Computed values

Formula; Symmetry; Case; Theory; Remark; Result; observed
SrAu4Sn; F-43m; K substituting for Sr, 1 in 4; BLYP; doubtful; substitutional energy 1.51 eV; -
tetragonal InRh2Ta2(001); I4/mmm; 8.4 Å thick film; HISS; -; work function Φ 4.83 eV; -
B3 aluminium arsenide; -; substitutional Fe on the Al site, substituted fraction x = 1/27; r2SCAN; -; "computed width of the largest electronic gap close to EF 0.722 eV; computed E_LUMO − E_HOMO 0.722 eV"; undoped AlAs (F-43m): band gap = 2.16 eV
rhombohedral SiBiTe3; R-3; 2D slab, 2-layer slab; HSE06+D3; -; electron affinity χ 3.82 eV; -
monoclinic Zn2Cd3Te5(010); Cm; 8.9 Å thick film; HSE06; -; ionization energy 5.78 eV; -
trigonal Pt2SrB; P3212; substitutional P on the B site, substituted fraction x = 1/9; HSE06; -; substitutional energy -1.79 eV; -
tetragonal Cu2SiSe4(101); I-42m; 9.5 Å thick film; r2SCAN; -; work function Φ 5.67 eV; -
monoclinic Ti2LaKO6; C2/m; substitutional F on the O site (4-fold site), substituted fraction x = 1/18; LDA; doubtful: it includes the strain energy of another functional's geometry; substitutional energy 0.74 eV; -
monoclinic HgSbTeI(010); Cm; 6.4 Å thick film; LDA; -; ionization energy 5.19 eV; -
rhombohedral SnHfPb2O6; R3; -; TM; -; "computed width of the largest electronic gap close to EF 2.868 eV; computed E_LUMO − E_HOMO 2.868 eV"; -
Pb3SeTe2; Immm; (001) surface, 20.1 Å film; r2SCAN; -; ionization energy 4.74 eV; -
MnNiSe2S2; Cm; -; PBEsol+DMFT; -; "maximum PM-phase persistent d-shell moment 2.766 μB; largest instantaneous d-shell magnetic moment 3.083 μB"; -
rhombohedral Bi2CuCs5; R-3m; neutral vacant Bi site, calculated in a cell of 32 atoms; HSE06; -; "computed width of the largest electronic gap close to EF 0.529 eV; computed E_LUMO − E_HOMO 0.354 eV; net spin magnetization integrated over the cell 1 μB; maximum spin magnetic moment on a single atom 0.055 μB"; -
orthorhombic Al2AsSb(010); Amm2; 8.1 Å thick film; N12-SX; doubtful: it includes the strain energy of another functional's geometry; surface energy σ 0.64 J/m2; -
orthorhombic AgLi2KI4; Aem2; -; HSE06; -; ΘD (elastic) 87.02 K; -
orthorhombic Si4GeSn3; Cmm2; -; r2SCAN; -; "lattice parameter a 8.247 angstrom; unit-cell edge length b 8.349 angstrom; lattice constant c 5.932 angstrom"; -